Computed values

Compound	Symmetry	Case	Theory	Result	observed
HfMo2O8	P-31c	-	r2SCAN+U	density 4.66 g/cm³; energy above competing phases -7 meV/atom	-
calcite-type indium borate	-	element: O	r2SCAN, harmonic	lowest optical phonon at Γ (negative if imaginary) by r2SCAN 155 cm⁻¹; highest phonon at Γ without the LO shift by r2SCAN 1239 cm⁻¹; lowest phonon among the waves that double the cell (negative if imaginary) by r2SCAN 91 cm⁻¹; most imaginary phonon (negative, or 0 if there is none) by r2SCAN 0 cm⁻¹; top of the phonon spectrum by r2SCAN 1389 cm⁻¹; mean phonon frequency by r2SCAN 524 cm⁻¹	-
Sr4Cd2As2Se3	P-3m1	-	r2SCAN+rVV10	shear modulus 32 GPa; Young's modulus 78 GPa	-
beta-gallium selenide	-	-	vdW-DF-cx	calculated band gap 0.85 eV	band gap = 2.0 eV
In2Se	P-3m1	-	r2SCAN+rVV10	formation energy -0.39 eV per atom	-
La2Au5Ge3	Ibam	(101) surface	the study of adsorption in HSE06+D4 (starting from r2SCAN's structures)	adsorption energy of O by HSE06+D4 -0.29 eV	-
Na2BiSbO6(010) surface	P21/c	-	DFT (r2SCAN)	surface energy 1.23 J/m²	-
VO(HCO2)2	P4212	(001) surface	r2SCAN+U+rVV10	ionization potential 6.56 eV	-